{"compound": "B2 rhodium aluminide", "space_group": "Pm-3m", "method": "PBE", "ΔEf [eV atom⁻¹]": -1.08, "experimental value": "formation enthalpy = -212.7 kJ/mol (powder, direct synthesis calorimetry)"}
{"compound": "magnesium metagermanate", "space_group": "C2/m", "method": "MACE-MPA-0 (machine-learned potential)", "ΔEf [eV atom⁻¹]": -2.18, "experimental value": "MgGeO3 (phase not stated): formation enthalpy = -1208.3 kJ/mol (298 K)"}
{"compound": "Pb6Sn4Se3STe6", "space_group": "C2", "method": "MACE-MPA-0 (machine-learned potential)", "ΔEf [eV atom⁻¹]": -0.42}
{"compound": "Mg4SnPbO8 (magnesium tin lead oxide)", "space_group": "F-43m", "method": "SevenNet-l3i5 (machine-learned potential)", "ΔEf [eV atom⁻¹]": -2.06}
{"compound": "orthorhombic argentic fluoride", "method": "LDA", "remark": "doubtful: it includes the strain energy of another functional's geometry", "ΔEf [eV atom⁻¹]": -1.25, "experimental value": "formation enthalpy = -86 kcal/mol (298 K)"}
{"compound": "ZnSiSb2", "space_group": "R3m", "method": "PET-OMAD-S (machine-learned potential)", "ΔEf [eV atom⁻¹]": 0.11}
{"compound": "BaPbLaPO6", "space_group": "F-43m", "method": "revPBE", "ΔEf [eV atom⁻¹]": -2.09}
{"compound": "Ga5BiAl2O12 (gallium bismuth aluminum oxide)", "space_group": "R3", "method": "SevenNet-l3i5 (machine-learned potential)", "ΔEf [eV atom⁻¹]": -1.96}
{"compound": "Co-Ni-Cu compound CoNi5Cu2", "space_group": "Pm", "method": "PET-OMat-S (machine-learned potential)", "ΔEf [eV atom⁻¹]": 0.03}
{"compound": "Nb-Au compound Nb3Au", "space_group": "Pm-3n", "method": "rev-vdW-DF2", "ΔEf [eV atom⁻¹]": -0.13}
{"compound": "lithium aluminium oxide", "space_group": "P4_12_12", "method": "PW91", "remark": "doubtful: it includes the strain energy of another functional's geometry", "ΔEf [eV atom⁻¹]": -2.75, "experimental value": "formation enthalpy = -1188.7 kJ/mol (γ, 298.15 K, solution calorimetry)"}
{"compound": "CaCdS2O8", "space_group": "Amm2", "method": "SevenNet-l3i5 (machine-learned potential)", "ΔEf [eV atom⁻¹]": -1.78}
{"compound": "ceria (ceric oxide)", "method": "PBE+D3", "remark": "doubtful: it includes the strain energy of another functional's geometry", "ΔEf [eV atom⁻¹]": -3.43, "experimental value": "formation enthalpy = -3.7669 eV/atom (fluorite, 298.15 K)"}
{"compound": "SbNbS4", "space_group": "P2/m", "system": "two-dimensional structure, 1-layer slab", "method": "r²SCAN+D3(BJ)-ATM+SOC", "remark": "doubtful: it includes the strain energy of another functional's geometry", "ΔEf [eV atom⁻¹]": -0.71}
{"compound": "TaMnGe4 (tantalum manganese germanide)", "space_group": "C2/m", "method": "PBE", "remark": "doubtful: it includes the strain energy of another functional's geometry", "ΔEf [eV atom⁻¹]": 0.01}
{"compound": "BaPbHfSnO6", "space_group": "I-4", "method": "SevenNet-0 (machine-learned potential)", "ΔEf [eV atom⁻¹]": -2.43}